Simulation summary

TiTaAl4 (Cmcm, no. 63) / PBEsol+DMFT / calculated band gap: 0.00 eV
post-perovskite calcium iridate / HSE / calculated band gap: 0.00 eV; vs observed: band gap 0.34 eV (post-perovskite, resistivity)
Y2CuAs2 (P63/mmc, no. 194), (11-20)-oriented surface, slab thickness = 8.1 Å / HSE / calculated band gap: 0.00 eV
Sc4PdZnGa2 (R-3m), (11-20) surface, 11.7 Å film / GGA-PBEsol / calculated band gap: 0.00 eV
ordered Rb0.5Li0.5Br (Immm, no. 71), (100)-oriented surface, slab thickness = 8.5 Å / HISS / calculated band gap: 5.57 eV
HfZrNb2Si2 (I4mm, no. 107), (100)-oriented surface, slab thickness = 3.8 Å / rev-vdW-DF2 / calculated band gap: 0.00 eV
Ca5ZnO6 (C2/m), (010) surface, 14.9 Å film / HISS / calculated band gap: 3.61 eV
SrScAgTe3 (Cmcm) / HSE / calculated band gap: 1.15 eV
LaIrGa3 (Fmm2, no. 42) / HSE / calculated band gap: 0.00 eV
Sc8Pt4Cu2ZnCd (P2/m, no. 10) / HISS+SOC / calculated band gap: 0.00 eV
cadmium metastannate (Pnma, no. 62), (100)-oriented surface, slab thickness = 5.6 Å / HSEsol / calculated band gap: 2.37 eV; vs observed: bulk CdSnO3 (Pnma): band gap 3.0 eV (powder)
CoCuInBi (Pmn21, no. 31) / HSE / calculated band gap: 0.00 eV